compound & symmetry & system & measured & method & remark & ω$_{max}$(Γ) [cm⁻¹] \\
\hline
hexagonal FeIn & #191 & - & - & r2SCAN & without LO-TO splitting & 279 \\
monoclinic ordered Ge$_{0.5}$Si$_{1.5}$C$_3$ & #8 & at 10 GPa & - & r2SCAN & without LO-TO splitting & 1103 \\
rhombohedral Al$_5$Bi$_2$AsSb$_2$ & #160 & - & - & PET-OMAD-S (machine-learned potential) & without LO-TO splitting & 331 \\
triclinic BaAu$_2$HfSe$_3$S & #1 & - & - & MACE-MPA-0 (machine-learned potential) & doubtful: it relaxed to a cell whose proportions differ from the given one's by over 8%; without LO-TO splitting & 319 \\
cubic ScCu$_5$ & #216 & - & - & SevenNet-0 (machine-learned potential) & without LO-TO splitting & 326 \\
cubic NiAlGe & #216 & at 4 GPa & - & N12 & without LO-TO splitting & 312 \\
trigonal Ba$_3$SrTa$_2$O$_9$ & #164 & -1.2% biaxial strain in the (10-10) plane & - & PBEsol & without LO-TO splitting & 838 \\
rhombohedral ordered Bi$_2$S$_{1.5}$Se$_{0.5}$Te & #160 & - & - & PET-MAD-S 1.6+D3(BJ) (machine-learned potential) & without LO-TO splitting & 246 \\
trigonal Ga$_2$AlBP$_4$ & #156 & - & - & PET-OMat-S (machine-learned potential) & without LO-TO splitting & 676 \\
Mo3Pb & Pm-3n & - & - & r2SCAN & without LO-TO splitting & 213 \\
trigonal KIrTe$_2$ & #164 & - & - & LDA+SOC & without LO-TO splitting & 188 \\
LuAl2Si2 & P-3m1 & +1.6% biaxial strain in the (0001) plane & - & HSE06 & without LO-TO splitting & 374 \\
In4PSb3 & R3m & -1.5% biaxial strain in the (0001) plane & - & PBEsol & without LO-TO splitting & 296 \\
cubic ordered Mg$_{0.25}$Cd$_{0.75}$O & #215 & +1.5% uniaxial strain along [110] & - & MACE-MPA-0+D3(BJ) (machine-learned potential) & without LO-TO splitting & 494 \\
monoclinic Cu$_2$CdSnSe$_3$Te & #8 & -1.5% biaxial strain in the (010) plane, other dimensions held & - & BEEF-vdW & without LO-TO splitting & 211 \\
hexagonal Cu$_3$Sn & #194 & +1.5% biaxial strain in the (11-20) plane & - & PET-MAD-S 1.6 (machine-learned potential) & without LO-TO splitting & 205 \\
cubic InAuSn & #216 & - & - & HSEsol & without LO-TO splitting & 120 \\
Al$_2$GaInN$_3$Sb & Pm, no. 6 & - & - & r2SCAN & without LO-TO splitting & 807 \\
MgZrIrGa & F-43m & - & - & HSE06 & without LO-TO splitting & 317 \\
SrAu2AgAl2 & P-3m1 & - & - & PBEsol & without LO-TO splitting & 279 \\
AlLaNi2As2 & P-3m1 & - & - & HSE06 & without LO-TO splitting & 270 \\
RhCoP & P4/nmm & - & - & PET-OMat-S (machine-learned potential) & without LO-TO splitting & 466 \\
orthorhombic TiRh$_2$ & #65 & +0.5% biaxial strain in the (001) plane & - & r2SCAN & without LO-TO splitting & 273 \\
orthorhombic MgSc$_2$O$_4$ & #74 & - & - & HSE06 & without LO-TO splitting & 712 \\
Sr3GaPO3 & P63/mmc & - & - & r²SCAN+D4 & without LO-TO splitting & 818 \\
hexagonal ZrNi$_3$Si$_2$ & #191 & - & - & PBEsol & without LO-TO splitting & 454 \\
tetragonal NbFePtPd & #119 & on the lattice of VFePtPd & - & r2SCAN & without LO-TO splitting & 214 \\
MgTiRhAl & F-43m & - & - & r2SCAN & without LO-TO splitting & 370 \\
tetragonal FePt$_2$Ni & #123 & +0.5% biaxial strain in the (001) plane & - & HSE03 & without LO-TO splitting & 231 \\
TiGaSi & Cmcm & at 3 GPa & - & r2SCAN & without LO-TO splitting & 414 \\
trigonal Ca$_2$OsO$_6$ & #147 & - & - & r²SCAN+D3(BJ) & without LO-TO splitting & 826 \\
Li2O & Pnma & +1% uniaxial strain along [010] & unstrained Li2O (antifluorite, Fm-3m): highest zone-centre phonon = 520 cm⁻¹ (powder, Raman spectroscopy) & r2SCAN & without LO-TO splitting & 682 \\